Q: What does r2SCAN give for Cd2PdRh (Fm-3m)?
A: The volume is 17 Å³ per atom.

Q: What does PBE give for CsPd2F5 (Imma)?
A: The volume is 18 Å³ per atom.
Experiment gives it a volume of 17.03 Å³/atom (diffraction).

Q: What does HSE06 give for Zr2NiS4 (Cm)?
A: The theoretical least direct gap is 0.75 eV.

Task: estimate the r2SCAN result for ZnEuGe (P6_3/mmc).
Answer: bulk modulus 56 GPa

Q: What does r2SCAN give for Suzuki phase CdNa6Cl8?
A: The density is 2.52 g/cm³, the energy above competing phases is -6 meV/atom and the cohesive energy is 3.15 eV/atom.

Task: estimate the r2SCAN result for Gd2YbSnC (P4/mmm).
Answer: net moment 2.8 μB per atom

Task: estimate the r2SCAN+rVV10 result for PbF4 (I41/a).
Answer: net moment 0.0 μB per atom

Q: What does r2SCAN give for TaAuSr2O6 (I4/m)?
A: The density is 7.88 g/cm³, the energy above competing phases is 127 meV/atom and the cohesive energy is 5.66 eV/atom.

Task: estimate the HSE06 result for Na4AsI (P4/mmm).
Answer: theoretical band gap 1.1 eV

Q: What does r2SCAN give for V2RbSe2F (P4/mmm)?
A: The theoretical least direct gap is 1.94 eV.

Task: estimate the r2SCAN+rVV10 result for InSiSe3 (P-31m).
Answer: energy of formation -0.6 eV per atom

Task: estimate the r2SCAN+U result for Cr2CsF5 (C2/m).
Answer: energy of formation -2.8 eV per atom